Calculated properties

compound & space group & theory & volume per atom [Å^3/atom] & expt. \\
\hline
monoclinic lutetium oxyiodide (LuOI) & C2/m, monoclinic & r²SCAN+D4 & 24.9 & LuOI (P4/nmm): volume = 22.80 Å³/atom (293 K, diffraction) \\
cubic MgZrIr₂ & Fm3̄m, cubic & DFT-r2SCAN & 16.3 & - \\
monoclinic CsBiSe₂ & P2₁/c, monoclinic & r²SCAN+rVV10 & 36.4 & - \\
CaPtN & P4/mmm & r²SCAN+rVV10 & 16.3 & - \\
Ba3N4 & C2 & r²SCAN+rVV10 & 24.6 & - \\
Zr4P3Te2 & R-3m & r²SCAN+rVV10 & 22.2 & - \\
hexagonal SrAuGe & P6̄m2, hexagonal & DFT-r2SCAN & 25.3 & - \\
tetragonal Li₄UO₅ & I4/m, tetragonal & DFT-r2SCAN & 9.9 & - \\
tetragonal lithium scandium tetrafluoride (LiScF₄) & I4₁/a, tetragonal & DFT-r2SCAN & 10.3 & - \\
rhombohedral CsK₂TbCl₆ & R3, rhombohedral & DFT-PBEsol & 33.6 & - \\
hexagonal LaPt₂B & P6₂22, hexagonal & DFT-r2SCAN & 17.8 & volume = 17.38 Å³/atom (diffraction) \\
Bi2ZnTe4 & C2 & r²SCAN+D4 & 33.8 & - \\